[HSE06 hybrid DFT] monoclinic SnGe6Se3Te4 (space group Cm), neutral interstitial H, 56-atom cell, from the pure elements (remark: doubtful: it includes the strain energy of another functional's geometry): energy of formation = 1.19 eV
[HSE06 hybrid DFT] Ba2MgF6 (space group P-3m1): calculated widest band gap in the vicinity of the Fermi level = 9.536 eV, calculated electronic gap between occupied and empty levels = 9.536 eV
[HSE06 hybrid DFT] orthorhombic CsKAs3 (space group Fmmm): atomic volume = 37.1 Å³/atom
[r2SCAN meta-GGA] monoclinic LuBiO4(010) slab (space group C2/c), 10.9 Å film: ionization potential = 7.40 eV
[HLE16] scrutinyite-type SnO2: calculated widest band gap in the vicinity of the Fermi level = 1.807 eV, calculated electronic gap between occupied and empty levels = 1.807 eV; vs measured: SnO2 (Pbcn): band gap = 3.74 eV (film, optical transmission)
[r2SCAN meta-GGA] tetragonal ordered Mg0.2Cd0.4Hg0.4S (space group I-4m2): electron effective mass = 0.14 m_e
[HSE06 hybrid DFT] monoclinic Nb2S(100) slab (space group C2/m), 6.8 Å film (remark: doubtful: it includes the strain energy of another functional's geometry): surface energy σ = 1.11 J m⁻²
[HSE06 hybrid DFT] LiO (space group Pnma), (001) surface, 12.3 Å film: surface energy σ = 0.91 J m⁻²
[DFT (PBEsol)] 6H-BaFeO3, Fe-site Ir (site 1 of 2), 1 in 6 (remark: doubtful): substitution energy E_sub = 2.03 eV
[DFT-LDA] orthorhombic Mg2SiO4(001) slab (space group Fddd), 13.5 Å film: ionization potential = 7.13 eV
[r2SCAN+D3(BJ)] monoclinic ordered Hf0.75Ti0.25SSe (space group Pm), 2D sheet, 2 layers: ionization potential = 6.02 eV
[r2SCAN meta-GGA] tetragonal NiAl (space group I41/amd), neutral Al vacancy, 36-atom cell, Ni-rich: energy of formation = 1.22 eV
[r2SCAN meta-GGA] monoclinic Sc2CuSe (space group P21/m), Se-site N, 1 in 8: unit-cell parameter a = 3.681 Å, length of lattice vector b = 3.811 Å, cell parameter along the c axis = 10.74 Å, average bond length at the dopant site (6 nearest neighbors) = 2.328 Å, ΔV_atom/V_atom = -2.878 %
[HSE06 hybrid DFT] La2Ni3Si2 (space group C2/m), (001) surface, 5.9 Å film (remark: doubtful: it includes the strain energy of another functional's geometry): surface energy σ = 1.33 J m⁻²
[PET-OMAD-S (machine-learned potential)] InAl3P2Sb2 (space group C2): atomic volume = 25.5 Å³/atom
[DFT (PBEsol)] orthorhombic SrIn2Bi(100) slab (space group Pmmn), 9.7 Å film: density of states within about 0.2 eV of the Fermi energy = 0.495 states/eV per atom
[r2SCAN meta-GGA] Li4V4Os4Sn3Pb (space group P-43m): electron effective mass = 0.74 m_e
[DFT (PBEsol)] TiAl3-type Pd3In (space group I4/mmm), Mg substituting for In, 1 in 8: substitution energy E_sub = 0.07 eV
[HSEsol] monoclinic Sr3Cd2P4(010) slab (space group C2/m), 4.3 Å film: ionization potential = 3.32 eV
[HSE06 hybrid DFT] trigonal ZrCo2P2(11-20) slab (space group P-3m1), 3.6 Å film (remark: doubtful: it includes the strain energy of another functional's geometry): surface energy σ = 1.91 J m⁻²
[r2SCAN meta-GGA] monoclinic FeCr2S4(001) slab (space group C2/m), 15.3 Å film: magnetic moment per atom = 0.97 μB/atom
[r2SCAN+D3(BJ)-ATM] Ti6CN2 (space group P42/mnm), (001) surface, 13.7 Å film: E_vac − EF = 3.04 eV
[r2SCAN+D3(BJ)-ATM] orthorhombic Sc4As3Se (space group Cmmm), Se-site Te, 1 in 4: substitution energy E_sub = 1.33 eV
[r2SCAN meta-GGA] rhombohedral Co4PtNi2(11-20) slab (space group R3m), 6.4 Å film (remark: doubtful): electron spin polarization in an energy window around EF = -69.18 %